PBE gives GdTaO4 (P2/c) a maximum site-projected spin moment of 6.815 μ_B. r²SCAN predicts that Sr3MnSi5O14 (P321) has a maximum site-projected spin moment of 4.550 μ_B. r²SCAN gives KNaMn4O9 (C2/m) a maximum site-projected spin moment of 2.970 μ_B. r2SCAN+rVV10 predicts that Ti2FeAlO6 (Pmm2) (remark: doubtful) has a maximum site-projected spin moment of 3.804 μ_B. PBE predicts that CaFe4Sb12 (Im-3) has a maximum site-projected spin moment of 0.602 μ_B. LDA gives CrSBr (Pmmn, #59) (+1.6% uniaxial strain along [001], other dimensions held) a maximum site-projected spin moment of 2.672 μ_B, an energy difference ΔE with respect to the unstrained lattice of 0.396 meV atom⁻¹ and a uniaxial stress (tension positive) of 0.367 GPa. Experiment gives CrSBr (Pmmn) an ordered moment of 3.09 μB (for Cr, at 1.8 K, by neutron diffraction, on a powder). PBE+U gives NiTl2AsO4 (P21, #4) a maximum site-projected spin moment of 1.010 μ_B. PBE gives Ni2CrVTa2 (Amm2, #38) a maximum site-projected spin moment of 0.000 μ_B. HSE06 predicts that hexagonal Gd2O3 has a maximum site-projected spin moment of 6.844 μ_B. PBE gives NaCl-type TbN a maximum site-projected spin moment of 5.876 μ_B, a polycrystalline Poisson's ratio ν (Hill average) of 0.190, a polycrystalline longitudinal elastic wave velocity vl of 5.488 km/s, a polycrystalline shear wave velocity of 3.394 km/s and a θD from the mean sound velocity of 454.0 K. As measured, it has an ordered moment of 7 μB (powder, for Tb, neutron diffraction). PBE predicts that LiLu4Co (F-43m) has a maximum site-projected spin moment of 0.000 μ_B. TPSS gives Mn2SSe (C222, #21) a maximum site-projected spin moment of 4.094 μ_B. PBE+U gives AlMnBO4 (Ccc2, #37) a maximum site-projected spin moment of 4.650 μ_B. PBE gives a nanosheet of NiIBr (+1% biaxial strain in its plane) a maximum site-projected spin moment of 1.342 μ_B, an energy difference ΔE with respect to the unstrained lattice of 1.489 meV atom⁻¹ and an average in-plane stress (tensile positive) of 0.538 N/m. PBE+U predicts that MnRu2Ba3O9 (P63/mmc, #194) has a maximum site-projected spin moment of 4.480 μ_B. HSE06 gives TaRuBa2O6 (P4/mmm, #123) (+3% biaxial strain in the (001) plane, other dimensions held) a maximum site-projected spin moment of 0.786 μ_B.